DFT results

compound, space group, system, experimental value, theory, remark, result
Cu₂O(SO₄), C2/m, -, "a = 9.355, b = 6.312, c = 7.628 Å (monoclinic dolerophanite, C2/m setting, x-ray diffraction, on the paper's own axes)", r2SCAN, -, unit cell dimension a 9.350 Å; lattice parameter b 6.299 Å; length of lattice vector c 7.659 Å; beta 122.53 deg
portlandite (Ca(OH)₂), -, -, "bulk modulus = 39.6 GPa (trigonal portlandite (brucite group), single crystal, Brillouin spectroscopy)", r2SCAN0, -, bulk modulus B0 37 GPa
NiO, Fm3̄m, -, "highest zone-centre phonon = 399 cm⁻¹ (at room temperature, by infrared reflectivity, on a single crystal)", revPBE+D3, D3 may have made this false; without LO-TO splitting, highest Γ-point phonon frequency 347 cm-1
Ba₂GdInSe₅, Cmc2₁, -, -, r2SCAN+D3, in its own antiferromagnetic order, magnetization M 0.00 Bohr magnetons per atom
antifluorite K₂O, Fm3̄m, -, "formation enthalpy = -361.5 kJ/mol, or -1.249 eV/atom (298 K)", PBE0, -, E_form -0.99 eV per atom
orthorhombic Sb2Se3, Pnma, -, Debye temperature = 240 K (80 K), r2SCAN0, -, ΘD 151 K
BiTaO4, Pnna, on the r2SCAN structure, "BiTaO4 (P-1): band gap = 3.06 eV (powder, UV-vis diffuse reflectance)", PBE0, -, calculated Eg^dir 5.23 eV
La₃Ni, Pnma, -, -, vdW-DF3-opt2, -, magnetization M 0.00 Bohr magnetons per atom
GdFeO3, Pnma, -, -, PBE+D3, -, spin magnetic moment of Gd 6.78 μB; spin magnetic moment of Fe 3.51 μB
YRh2, Fd-3m, -, a = 7.488 Å (C15 Cu2Mg type), PBE0, -, unit cell dimension a 7.472 Å
NaClO3, P213, -, "C44 = 11.7 GPa (at 298 K, by ultrasonic pulse superposition, on a single crystal)", vdW-DF3-opt2, -, second-order elastic constant C33 60.4 GPa; second-order elastic constant C44 13.5 GPa; second-order elastic constant C66 13.5 GPa
Na3VB6O13, P212121, -, -, PBE, it relaxed far from the starting structure, E_form -2.37 eV per atom
RbBi2, Fd-3m, -, a = 9.609 Å (C15), r2SCAN+D4, -, unit cell dimension a 9.586 Å
CaZn₂N₂, P3̄m1, -, "a = 3.464, c = 6.01 Å (powder X-ray diffraction)", B3LYP, -, unit cell dimension a 3.481 Å; length of lattice vector c 6.070 Å
TmAu₂, I4/mmm, -, "a = 3.648, c = 8.9 Å (MoSi2 type)", B3LYP, -, unit cell dimension a 3.748 Å; length of lattice vector c 9.043 Å
CsTi₃Bi₅, P6/mmm, -, -, vdW-DF-cx, -, cell volume per atom 29.5 A^3/atom
NaIn(TeO₃)₂, Pbca, -, "volume = 14.96 Å³/atom (298 K, diffraction)", r2SCAN, -, cell volume per atom 15.1 A^3/atom
B2 HoRh, -, -, volume = 19.26 Å³/atom (diffraction), SCAN, -, cell volume per atom 19.0 A^3/atom
LiH, Fm3̄m, -, "bulk modulus = 31.3 GPa (single crystal, 298 K, natural Li isotopes, adiabatic)", r2SCANh, -, bulk modulus B0 36 GPa
CeOs₄P₁₂, Im3̄, -, "bulk modulus = 150 GPa (filled skutterudite, LaFe4P12 type, x-ray diffraction)", vdW-DF2, -, bulk modulus B0 131 GPa
CrF₂, P2₁/c, -, formation enthalpy = -757 kJ/mol (298 K), revPBE+D3, D3 may have made this false, E_form -2.17 eV per atom
cubic SrF₂, Fm3̄m, -, "static permittivity = 6.2 (fluorite, 298 K)", revPBE, -, static relative permittivity 8.8
B2 FeAl, -, -, formation enthalpy = -50 kJ/mol (B2), r2SCAN, -, E_form -0.20 eV per atom
topaz-OH (Al₂SiO₄(OH)₂), Pnma, -, -, revTPSS, -, bulk modulus B0 155 GPa
Li3N, P6/mmm, -, band gap = 2.2 eV (300 K), HSE06, -, calculated Eg 2.03 eV
α-Sr₃(PO₄)₂, R3̄m, -, formation enthalpy = -980 kcal/mol (298 K), r2SCAN+D4, -, E_form -3.21 eV per atom
L12 TaRh₃, -, -, -, "r2SCAN+rVV10, corrected for spin-orbit coupling", -, E_form -0.65 eV per atom
CsCl-type CsBr, Pm-3m, -, formation enthalpy = -405.8 kJ/mol (298 K), B3LYP, -, E_form -1.96 eV per atom
Ba₂Cu₃O₄Cl₂, I4/mmm, -, volume = 19.10 Å³/atom (diffraction), r2SCAN+D4, -, cell volume per atom 19.1 A^3/atom
calciotantite (CaTa₄O₁₁), -, -, volume = 12.81 Å³/atom (diffraction), PBE, -, cell volume per atom 13.2 A^3/atom
Ba₂V₄Te₃O₁₈, C2/c, -, -, rev-vdW-DF2, -, E_form -2.23 eV per atom
Ca3Ga3TaSi2O14, P321, -, -, HSEsol, -, calculated Eg^dir 6.02 eV